{"compound": "(101̄0) InTi₄N₃ surface", "space_group": "P6₃/mmc, no. 194", "method": "r2SCAN meta-GGA", "workfunction [eV]": 3.4}
{"compound": "KLaSi(CN2)4", "space_group": "P21212", "method": "r2SCAN meta-GGA", "magnetic moment per atom [μB/atom]": 0.0}
{"compound": "GdNbO4", "space_group": "C2/c", "method": "r2SCAN (on a learned potential's structures, which DFT didn't relax again where its forces were small, with any size correction from that potential's own relaxations)", "remark": "here with no correction for the supercell's size", "O vacancy migration barrier along the lowest-energy path [eV]": 0.65}
{"compound": "Hg₂CdSeS₂", "space_group": "Imm2, no. 44", "method": "r2SCAN+rVV10", "heat of formation [eV atom⁻¹]": -0.4}
{"compound": "Nb₆Sn₅", "space_group": "Immm, no. 71", "method": "r2SCAN meta-GGA", "magnetic moment per atom [μB/atom]": 0.0}
{"compound": "CuZn₂InSe₄", "space_group": "I4̄, no. 82", "method": "HSE06 hybrid DFT", "calculated min. direct gap [eV]": 1.40, "calculated electronic band gap Eg with SOC included [eV]": 1.31}
{"compound": "(100) LaAg₂Al₂ surface", "space_group": "P4/nmm, no. 129", "method": "r2SCAN meta-GGA", "workfunction [eV]": 3.8}
{"compound": "SrV₂O₆", "space_group": "Pnma, no. 62", "method": "r2SCAN+U", "density ρ [g/cm³]": 4.22, "energy above the convex hull of competing phases [meV/atom]": -5}
{"compound": "Ag₆HgIn", "space_group": "Amm2, no. 38", "method": "r2SCAN meta-GGA", "magnetic moment per atom [μB/atom]": 0.0}
{"compound": "(111) Cu3Au-type TaIr₃ surface", "method": "RPBE", "remark": "on (111), next to Ir", "dissociative adsorption barrier of gas-phase CH₄ (RPBE) [eV]": 1.019, "CH₄ dissociation TS energy (RPBE) [eV]": 1.02}
{"compound": "orthorhombic LaYO₃", "space_group": "Pnma, no. 62", "method": "r2SCAN meta-GGA", "cell volume per atom [A^3/atom]": 15}
{"compound": "ZrAsS", "space_group": "P4/nmm, no. 129", "method": "r2SCAN+rVV10", "cell volume per atom [A^3/atom]": 18}
{"compound": "BiNbO₄", "space_group": "Cmc2₁, no. 36", "method": "HSE06 hybrid DFT", "calculated min. direct gap [eV]": 3.99, "calculated electronic band gap Eg with SOC included [eV]": 3.54, "density ρ [g/cm³]": 7.25, "energy above the convex hull of competing phases [meV/atom]": 27, "measured": "BiNbO4 (Pnna): band gap 3.08 eV (powder, diffuse reflectance); BiNbO4 (phase not stated): density 7.297 g/cm³ (from XRD lattice parameters); BiNbO4 (P-1): optical gap 3.36 eV (at an unstated temperature, by diffuse reflectance, on a polycrystal)"}
{"compound": "NdCu₄Si₂", "space_group": "P4₂/mnm, no. 136", "method": "r2SCAN meta-GGA", "remark": "4f moments left out", "magnetic moment per atom [μB/atom]": 0.0}
{"compound": "La₆WO₁₂", "space_group": "R3̄, no. 148", "method": "r2SCAN+rVV10", "heat of formation [eV atom⁻¹]": -3.6, "measured": "La6WO12 (phase not stated): formation enthalpy -6412 kJ/mol, or -3.4977 eV/atom"}
{"compound": "Ga₆SnTe₁₀", "space_group": "C2, no. 5", "method": "HSE06 hybrid DFT", "calculated min. direct gap [eV]": 1.34}